Computed values

Rb₂TiTe₅ (space group No. 140) by r2SCAN+rVV10 → mean atomic volume 36.7 Å³ per atom
Bi₂CoMnO₆ (space group No. 14) by r2SCAN+U, without spin-orbit coupling, over all directions → average electron effective mass 0.73 m_e
K₅Co₈S₁₀ (space group No. 1) by DFT-r2SCAN → calculated density 3.39 g cm⁻³, formation energy with respect to competing phases 17 meV per atom, cohesive energy E_c 3.92 eV/atom
AgGaHfS₄ (space group No. 74) by r2SCAN+rVV10 → incompressibility 86 GPa
ZnMoN₂ (space group No. 186) by the Bethe-Salpeter equation for an X-ray absorption spectrum (on r2SCAN's bands) (remark: at one of N's 2 sites) → σ_abs at the first N K-edge XAS peak (BSE) 3.23 Mb
CuO (space group P-1) by r2SCAN+U → mean atomic volume 10.1 Å³ per atom [experiment: CuO (C2/c): volume = 10.11 Å³/atom (diffraction)]
CdSb₂ (space group No. 33) by r2SCAN+rVV10 → modulus of elasticity in shear 16 GPa, Young's modulus of elasticity 43 GPa
MoRuB4 (space group Pmmn), spin-orbit: if heavy by phonons alone in r2SCAN, at 300 K → phonon-limited electrical resistivity at 300 K (r2SCAN, including any spin-orbit correction) 10.89 μΩ-cm, r2SCAN electron mean free path at 300 K, including any spin-orbit correction 15.1 nm
Mg₂HgTe₃ (space group No. 119), temperature: 900, bands: hse06, carriers: holes, doping: 19 by r2SCAN's bands fitted to HSE06's (with spin-orbit coupling) → band-gap energy of the bands employed, from HSE06 with spin-orbit coupling (SOC) 1.55 eV
La₆IrO₁₂ (space group No. 148) by r2SCAN, at 300 K with vibrations → r2SCAN volume at 300 K including vibrational effects 16.19 Å³ per atom
AcN (space group No. 225) by DFT-r2SCAN → calculated density 9.44 g cm⁻³, formation energy with respect to competing phases 5 meV per atom, cohesive energy E_c 5.44 eV/atom, density of states at the Fermi energy 0.03 per eV per atom
Tl3TaSe2 (space group R3m) by r2SCAN+rVV10 → photon-energy span of the hyperbolic band 0.00 eV, CIELAB chroma C*_ab 8, CIELAB L* 77, CIE a* 1, b* component in CIE L*a*b* color space 8, lowest of the three principal plasma energies 1.74 eV